First-principles data

Formula	Space group	Case	Theory	Remark	Result	experimental value
N2OSiTi	Cc	neutral lithium interstitial, 30-atom cell, μi = μi(pure element)	SevenNet-0+D3(BJ) (machine-learned potential)	-	E_f -1.54 eV	-
graphite (carbon)	P63/mmc	nitrogen at a substitutional site (site 1 of 2), with 6.25% nitrogen	LDA	-	calculated occupied-unoccupied gap 0.000 eV	-
Mg2Zn5CdO8	P1	-	r2SCAN+rVV10	-	CBM effective mass 0.23 m0	-
As2GaIn2Sb	P3m1	silicon at the gallium position (next to 3 As and 1 Sb), 1 of 6 replaced	r2SCAN	-	cell parameter a 4.336 angstrom; lattice parameter c 21.20 angstrom; mean dopant-site bond length (CN = 4) 2.524 angstrom; relative change in volume per atom 0.245 %	-
Fe2P-type GePt2 (10-10) surface	-	17.8 Å thick film	PW91	doubtful: it includes the strain energy of another functional's geometry	surface energy 1.22 J m-2	-
rhodium monogermanide (001) surface	Pnma	6.5 Å thick film	vdW-DF-cx	doubtful	DOS near EF (about ±0.2 eV) 0.331 states/eV per atom	-
indium trifluoride	R-3c	tin at the indium position, with 12.5% tin	PBE	-	calculated widest gap in the density of states around EF 3.674 eV; calculated occupied-unoccupied gap 0.000 eV	undoped InF3 (R-3c): band gap 8.2 eV
rutile SnO2	P42/mnm	(001) surface, 4.9 Å film	HSEsol	-	valence band maximum below the vacuum level 7.53 eV	SnO2 (P42/mnm): ionisation energy 8.6 eV
rutile VO2	P42/mnm	(100) surface, 11.3 Å film	r2SCAN	-	vacuum work function 5.97 eV	VO2 (P21/c): work function 4.81 eV
nickeline (NiAs)	P63/mmc	(10-10) surface, 9.4 Å film	PBEsol	-	surface energy 1.05 J m-2	-
Ge2NiRu (010) surface	Pmn21	17.0 Å thick film	rev-vdW-DF2	doubtful: it includes the strain energy of another functional's geometry	surface energy 2.48 J m-2	-
Cr	Im-3m	(001) surface, 9.8 Å film	PBEsol	doubtful	mean distance to the closest neighbouring atom 2.402 angstrom; slab thickness between the outermost nuclei 8.325 angstrom; minimum nearest-neighbour distance 2.380 angstrom	-
aluminium antimonide	F-43m	-	PBEsol	-	V/N 29.3 Å3/atom	volume 28.86 Å³/atom (diffraction)
AlB2-type zirconium boride (11-20) surface	-	6.3 Å thick film	RPBE	doubtful: it includes the strain energy of another functional's geometry	surface energy 3.32 J m-2	-
WMoSe4	-	sheet	HSEsol	doubtful: the step to a band edge, which was taken from another method's bands, may not hold here	electron affinity χ 5.12 eV	-
α-elemental tin (001) surface	Fd-3m	d_slab = 9.8 Å, hydrogen termination	PBE+D3(BJ)	-	calculated Eg^dir 0.787 eV	bulk Sn (α, Fd-3m): band gap 0.0 eV (0 K)
diarsenic tritelluride	C2/m	iodine at the tellurium position (site 2 of 3), 1 of 18 replaced	LDA	doubtful	substitution energy E_sub -0.46 eV	-
AlBN2	R3m	-	PET-OMat-S (machine-learned potential)	-	V/N 8.3 Å3/atom	-
SSe7Sn8	Cm	-	rev-vdW-DF2	-	mean bond length at the S site for 3-fold coordination 2.685 angstrom; mean bond length at the Se site for 3-fold coordination 2.817 angstrom	-
TiPtSi	F-43m	-	PBE	-	calculated widest gap in the density of states around EF 0.881 eV; calculated occupied-unoccupied gap 0.881 eV	-
GeNiPtSi	Pmc21	-	MACE-MPA-0 (machine-learned potential)	-	lowest ω_opt(Γ) (< 0 if imaginary) 59.51 1/cm	-
chromium diantimonide (001) surface	Pnnm	6.3 Å thick film	r2SCAN	not the ground state	net spin moment 1.18 μ_B/atom	-
molybdic anhydride	R-3m	-	PBEsol	-	calculated band gap 0.00 eV	MoO3 (Pnma): band gap 2.9 eV (crystalline)
α-ThSi2-type lanthanum disilicide	-	neutral silicon-site vacancy, lanthanum-rich, 30 atoms/cell	PBEsol	-	E_f -0.59 eV	-